| crystal | space group | functional | result | observed |
|---|---|---|---|---|
| intermetallic BaNiGa2 | R-3m | r2SCAN | volume 22.6 Å³/atom | - |
| WRu2Pt | P4/mmm | r2SCAN | volume 14.4 Å³/atom | - |
| AgCuVO4 | Pnma | HSE06 | sizes of the largest moments within atomic spheres (Cu) 0.75 μB | ordered moment 0.13 μB (for Cu, 0.13 K, neutron powder diffraction) |
| potassium vanadium selenide (KVSe2) | R-3m | r2SCAN | mean Bader basin volume (K) 20.7 Å³; mean Bader basin volume (V) 11.1 Å³; mean Bader basin volume (Se) 32.0 Å³ | - |
| La2HfN2S2 | I4/mmm | r2SCAN | energy of formation -2.18 eV/atom | - |
| K2Na2ZnAs2 | R-3m | r2SCAN+rVV10 | volume 31.3 Å³/atom | - |
| Y8PtGa2 | C2/m | r2SCAN | mean Bader basin volume (Y) 22.6 Å³; mean Bader basin volume (Pt) 41.9 Å³; mean Bader basin volume (Ga) 37.8 Å³ | - |
| MgAg3Sn2 | Cmcm | r2SCAN | reflectance (450 nm) 72 %; reflectance (550 nm) 75 %; reflectance (633 nm) 76 %; reflectance (650 nm) 76 % | - |
| ThVO4Cl | C2/m | r2SCAN | quadrupole coupling size (V) 6.67 MHz; highest NQR line (V) 1.43 MHz; field gradient Vzz (Cl) 4.13 ×10²¹ V/m²; field gradient's asymmetry (Cl) 0.51; quadrupole coupling size (Cl) 8.15 MHz; highest NQR line (Cl) 4.25 MHz | - |
| AgGeIrO6 | C2/c | r2SCAN | energy of formation -0.88 eV/atom | - |
| RbU(BO3)2 | R-3 | r2SCAN+U | electrons per atom (filled shells, B 2p) 1.0; band centre from the valence band top (filled shells, B 2p) -4.72 eV; electrons per atom (filled shells, O 2p) 4.8; band centre from the valence band top (filled shells, O 2p) -3.14 eV | - |
| intermetallic Ba2In3Sn4 | Cmce | r2SCAN | nearest neighbours (In–Sn) 2.91 Å; nearest neighbours (Ba–Sn) 3.65 Å | - |